PBE+U run on trigonal Ba3MgV2O9 (space group P-3m1) finished: lattice constant a = 5.676 Å, lattice constant c = 6.968 Å
PBEsol run on Ga (space group Cmce), -0.8% uniaxial strain along [010] finished: lattice constant a = 4.508 Å, lattice constant b = 7.585 Å, lattice constant c = 4.519 Å, density = 5.994 g/cm³, mean distance to the nearest neighbour = 2.488 Å, shortest distance from Ga to its first shell of neighbours = 2.488 Å; vs expt.: Ga (Cmce): a = 4.511, b = 7.645, c = 4.517 Å (diffraction, on the paper's own axes); unstrained Ga (α, Cmce): density = 5.9 g/cm³
PBE run on w-indium mononitride, pressurized to 0.5 GPa finished: lattice constant a = 3.580 Å, lattice constant c = 5.788 Å, density = 6.661 g/cm³, mean distance to the nearest neighbour = 2.183 Å, mean distance from the N site to its 4 nearest neighbours = 2.185 Å; vs expt.: InN (hexagonal, P63mc) at ambient pressure: density = 6.88 g/cm³ (298 K); InN (wurtzite, P63mc) at ambient pressure: a = 3.545, c = 5.703 Å (298 K)
PBE+U run on CaNi4O6 (space group Cmcm) finished: lattice constant a = 3.032 Å, lattice constant b = 9.850 Å, lattice constant c = 14.98 Å